- KSc3O5 in Cmcm, (132) facet: r2SCAN+rVV10 surface energy 1.30 J/m2
- NiP in Cmc21: r2SCAN bulk modulus 173 GPa
- BaAgSF in P4/nmm: r2SCAN+rVV10 magnetic moment 0.00 μB/atom
- BaAlGe in P-6m2: r2SCAN calculated band gap 0.00 eV [experiment: band gap = 0 eV (a metal, no gap)]